Simulation summary

Q: What does rev-vdW-DF2 give for PbHgTe2 in P3m1?
A: The volume is 38.5 Å³/atom.

Task: estimate the PET-OMat-S (machine-learned potential) result for Nb3ZrC2 in Cm.
Answer: volume 14.9 Å³/atom

Q: What does SevenNet-0 (machine-learned potential) give for RuCoNi in Cm (+2.4% biaxial strain in the (100) plane)?
A: The volume is 12.1 Å³/atom.

Q: What does GGA-PBEsol give for CsCl-type GaRu?
A: The volume is 13.4 Å³/atom.
When it is measured, the volume is 13.64 Å³/atom (diffraction).

Q: What does r²SCAN give for InCuO in C2/c (under 8 GPa)?
A: The volume is 15.7 Å³/atom.

Q: What does PET-OMat-S (machine-learned potential) give for forsterite (Mg2SiO4) (under 6 GPa)?
A: The volume is 10.2 Å³/atom.
Experiment gives Mg2SiO4 (Pnma) at ambient pressure a volume of 10.37 Å³/atom (diffraction).

Task: estimate the r2SCAN+rVV10 result for 2H-WTe2.
Answer: volume 25.8 Å³/atom

Task: estimate the MACE-MPA-0 (machine-learned potential) result for In2AlGaO6 in R3 (under 3 GPa).
Answer: volume 10.8 Å³/atom

Task: estimate the GGA-PBE result for AlCu in P4/mmm.
Answer: volume 13.5 Å³/atom
In the lab, AlCu (C2/m) shows a volume of 14.03 Å³/atom (diffraction).

Q: What does vdW-DF-cx give for LaBiAl2O6 in P4/nbm?
A: The volume is 10.9 Å³/atom.

Task: estimate the GGA-PBE result for Sc2AlGaO6 in R3.
Answer: volume 10.6 Å³/atom

Task: estimate the PET-OMat-S (machine-learned potential) result for Cu3Au-type Pt3Sn (under 6 GPa).
Answer: volume 16.2 Å³/atom
Measurements on Pt3Sn (Pm-3m) at ambient pressure find a volume of 16.00 Å³/atom (diffraction).

Q: What does r²SCAN give for W4Cr in R-3m (-3% biaxial strain parallel to (11-20))?
A: The volume is 14.4 Å³/atom.

Q: What does r²SCAN give for wurtzite AlAs?
A: The volume is 22.9 Å³/atom.
As measured, AlAs (F-43m) has a volume of 22.67 Å³/atom (diffraction).

Task: estimate the GGA-PBEsol result for Ca3PCl3 perovskite.
Answer: volume 25.3 Å³/atom
Measurements on it find a volume of 26.22 Å³/atom (diffraction).

Q: What does PBE+U give for AgCu3O2 in R-3m (remark: doubtful: it relaxed to a cell whose proportions differ from the given one's by over 8%)?
A: The volume is 15.1 Å³/atom.

Task: estimate the LDA result for Li2AuAgSn2 in P-6m2 (+1% biaxial strain parallel to (0001)).
Answer: volume 18.7 Å³/atom

Task: estimate the GGA-PBE result for Sr2TiRuO6 in P4/mbm.
Answer: volume 12.3 Å³/atom

Q: What does GGA-PBE give for Na3ZrF8 in Cmcm?
A: The volume is 16.2 Å³/atom.

Q: What does LDA give for LaCo2As2 in I4/mmm (+3% biaxial strain parallel to (001))?
A: The volume is 16.7 Å³/atom.
When unstrained LaCo2As2 (I4/mmm) is measured, the volume is 17.21 Å³/atom (298 K, diffraction).

Q: What does EAM (force field) give for TiTa2Al9 in Fmmm (+0.5% biaxial strain parallel to (001))?
A: The volume is 17.4 Å³/atom.

Q: What does LDA give for CoAuCuIn in F-43m?
A: The volume is 14.1 Å³/atom.

Task: estimate the PET-OMat-S (machine-learned potential) result for TaWTi2Si4 in Pmm2 (-2% biaxial strain parallel to (100)).
Answer: volume 15.2 Å³/atom

Task: estimate the PBE+D3(BJ) result for TaZrS3Te in P3m1.
Answer: volume 21.2 Å³/atom

Task: estimate the GGA-PBE result for BaSrTi2O6 in Fm-3m (+1.5% biaxial strain parallel to (110)).
Answer: volume 13.0 Å³/atom

Q: What does CHGNet 0.3.0 (machine-learned potential) give for ordered Ga0.125Al0.875N in P3m1?
A: The volume is 10.7 Å³/atom.

Task: estimate the r²SCAN result for LiLaZrTiO6 in P2/m.
Answer: volume 12.5 Å³/atom

Task: estimate the CHGNet 0.3.0 (machine-learned potential) result for In5GaAl2N8 in Cm (-1.2% biaxial strain parallel to (001)).
Answer: volume 13.8 Å³/atom

Task: estimate the GGA-PBEsol result for tetragonal zircon BiVO4 in I41/amd (under 6 GPa).
Answer: volume 13.6 Å³/atom
Measurements on BiVO4 (I41/amd) at ambient pressure find a volume of 14.63 Å³/atom (diffraction).

Q: What does rev-vdW-DF2 give for ordered MoS1.5Se0.5 in P3m1 (+3% [1-100] uniaxial strain)?
A: The volume is 19.0 Å³/atom.

Q: What does rigid-ion Morse (force field) give for Sr2ZrTiO6 in P4mm (remark: doubtful)?
A: The volume is 13.3 Å³/atom.

Task: estimate the MACE-MPA-0 (machine-learned potential) result for SnOS in P213.
Answer: volume 16.0 Å³/atom